| crystal | symmetry | case | lab value | theory | remark | result |
|---|---|---|---|---|---|---|
| Mo-Ir-Ag-Al compound Mo3IrAgAl3 | P3m1 | - | - | HSE06 hybrid DFT | doubtful: it includes the strain energy of another functional's geometry | formation energy -0.1 eV/atom |
| Sr2Ca2Cd2P2BiSb | Cm | - | - | HSE06 hybrid DFT | - | mean distance from the Cd site to its 4 nearest neighbours 2.817 Å |
| TaNbAs4 (tantalum niobium arsenide) | Cm | +3% axial strain along [001] at fixed cross-section | - | GAM | without LO-TO splitting | highest zone-center phonon 260 cm-1 |
| silicon-III | - | under an applied pressure of 1.5 GPa | Si (Ia-3) at ambient pressure: thermal conductivity = 20 W/(m K) (polycrystal, 300 K, measured total) | PET-MAD-S 1.6 (machine-learned potential) | metallic, and in good metals electrons carry most of the heat; the lattice part leaves out scattering by electrons, so may be too high | mean lattice thermal conductivity at 300 K 36.12 W/(m K); mean lattice thermal conductivity at 300 K with a single isotope of each element 37.24 W/(m K) |
| Sr2Bi2O7 (strontium bismuth oxide) | Imma | under biaxial strain of +0.5% in the (010) plane | - | MACE-MPA-0 (machine-learned potential) | - | energy relative to the unstrained cell 0.402 meV/atom; mean in-plane stress, positive in tension 0.809 GPa |
| L12 Pt3In | Pm-3m | under biaxial strain of -0.8% in the (111) plane | - | PET-OMAD-S (machine-learned potential) | without LO-TO splitting | highest zone-center phonon 190 cm-1 |
| MgZn2S2Se | I-4m2 | under +2.25% shear between [110] and [001] | - | PET-MAD-S 1.6 (machine-learned potential) | - | energy relative to the unstrained cell 1.290 meV/atom; shear stress 0.855 GPa |
| KRhSe2 | P-3m1 | - | - | rSCAN | - | theoretical smallest direct gap 1.252 eV |